zinc-blende InSb (F-43m) | optB86b-vdW | compressional wave velocity vp 3.44 km/s | transverse sound velocity 1.87 km/s | θD 187 K [measured: longitudinal speed of sound 3.7 km/s, transverse speed of sound 1.91 km/s (293 K), Debye temperature 202 K]
SnHf2C MAX phase (P63/mmc, #194) | rVV10 | elastic constant C33 240 GPa | elastic constant C44 93.6 GPa | elastic constant C66 85.0 GPa
CaF2-type CoSi2 | revPBE | atomic volume 13 Å^3/atom [measured: volume 12.87 Å³/atom (diffraction)]
GaP, r2SCAN-optimized structure | r2SCAN with independent particles and r2SCAN's gap | electronic dielectric constant 9.54 [measured: electronic permittivity 9.11 (cubic)]